Calculated properties

DFT-LDA gives ZrPdGa [P6$_3$/mmc] an E$_f$ of -0.8 eV per atom.
rev-vdW-DF2 gives an isolated sheet of LaFI$_2$ (parallel-stacked bilayer, I on top of La) an ionization potential of 6.6 eV.
MACE-MPA-0 (machine-learned potential) predicts that HfZrNi$_2$Ge$_4$ [P4mm] has a V/N of 16 Å^3/atom.
r2SCAN meta-GGA gives HfZrCSe [P$\bar{6}$m2] an electronic density of states near the Fermi level (within about 0.4 eV) of 0.213 states/eV per atom.
MACE-MPA-0 (machine-learned potential) predicts that La$_2$Rh$_2$Pd$_2$BiSbAs$_2$ [P2$_1$/m] (2/2 superlattice) has a V/N of 21 Å^3/atom.
EAM (force field) predicts that Ta$_2$Co [I4/mcm] has a V/N of 16 Å^3/atom. Experimentally, it has a volume of 15.49 Å³/atom (diffraction).
HSE06 hybrid DFT gives HfZrNi$_2$Si$_4$ [P4mm] a calculated bandgap energy of 0.0 eV.
AM05 gives Sr$_2$AgMg [P2$_1$/m] an electronic density of states near the Fermi level (within about 0.4 eV) of 0.799 states/eV per atom.
HSE06 hybrid DFT predicts that ZnSnAsP [I2$_1$2$_1$2$_1$] (1/1 superlattice) has an E$_f$ of -0.3 eV per atom.
AM05 gives NiAgIn$_4$ [P4/nbm] (1/1 superlattice) a V/N of 20 Å^3/atom.
PET-MAD-S 1.6 (machine-learned potential) predicts that Zr$_2$HfTiSi$_4$ [Pm] (1/1 superlattice) has an elastic Debye temperature θ$_D$ of 483.6 K.
DFT (PBEsol) gives Ni$_2$TeS$_6$ [P$\bar{3}$1m] an E$_f$ of -0.2 eV per atom.
PBEsol+DMFT gives IrCoSi [P4/nmm] a largest persistent d-electron local moment in the paramagnet of 0.298 Bohr magnetons, a maximum equal-time d-shell moment of 1.409 Bohr magnetons and a quasi-particle mass in units of the bare band mass of 1.321.
HSE06 hybrid DFT gives CeAuGe [P6$_3$mc] a net spin moment of 0.3 μB/atom.
HSE06 hybrid DFT gives rutile (TiO$_2$) a median optical excitation energy of 7.404 eV.
SevenNet-0 (machine-learned potential) gives Mg$_2$LaSmCu$_4$ [P$\bar{3}$m1] (2/2 superlattice) a bulk modulus B of 63 GPa.
PET-OMAD-S (machine-learned potential) gives BiInAsP [P3m1] (3 + 3 superlattice) an E$_f$ of 0.1 eV per atom.
rSCAN gives TiSiO4 [I41md] a hole eff. mass (directional harmonic avg.) of 1.566 m0.
DFT-LDA gives Sc2Ru3Co [R-3m] a calculated bandgap energy of 0.0 eV.
DFT (PBEsol) predicts that W$_2$Rh$_4$CuNi [P4/mmm] (1/1 superlattice) has an E$_f$ of -0.2 eV per atom.
DFT (PBEsol) predicts that SnSeS [Pc] (2/2 superlattice) has a V/N of 29 Å^3/atom.
DFT (PBEsol) predicts that Zr$_3$Ti$_3$CN$_2$ [P$\bar{3}$1m] (2/2 superlattice) has a density of 5.904 g/cm3, an avg. NN distance r$_{NN}$ of 2.147 Å, a lattice parameter a of 5.418 Å, a unit-cell parameter c of 10.12 Å, a mean bond length at the Zr site for 3-fold coordination of 2.260 Å and a mean bond length at the Ti site for 3-fold coordination of 2.097 Å.
DFT (PBEsol) gives Fe2Co4AlGa [P4/nmm] (2 + 2 superlattice) a V/N of 11 Å^3/atom.
HSE06 hybrid DFT predicts that Ti$_6$GeSb [Amm2] (1/1 superlattice) has a calculated bandgap energy of 0.0 eV.
DFT (PBEsol) predicts that MoWCo$_8$Pt$_2$ [Pmn2$_1$] (2/2 superlattice) has a calculated bandgap energy of 0.0 eV.
DFT-LDA predicts that Ca2Sn2AsP [P4mm] has a V/N of 25 Å^3/atom.
revPBE0 predicts that Sr$_4$CaCdN$_2$Bi$_2$ [P4/mmm] (1/1 superlattice) (remark: doubtful: the run may have ended in a false, metastable or unconverged electronic or spin state) has a calculated bandgap energy of 0.2 eV.
DFT (PBEsol) predicts that Sr2Fe2As2N [C2/m] has an E$_f$ of -0.8 eV per atom.
LAK predicts that LaTeO [Cmce] has an electronic density of states near the Fermi level (within about 0.4 eV) of 0.147 states/eV per atom.
AM05 predicts that NbC [P$\bar{6}$m2] has an electronic density of states near the Fermi level (within about 0.4 eV) of 0.763 states/eV per atom.
RS-DDH predicts that Zn$_2$SSe [I$\bar{4}$2d] has a calculated bandgap energy of 2.7 eV.
DFT (PBEsol) gives Li2Au2Ni [Pmmn] (2 + 2 superlattice) (remark: doubtful) a largest atomic spin magnetic moment of 0.247 Bohr magnetons.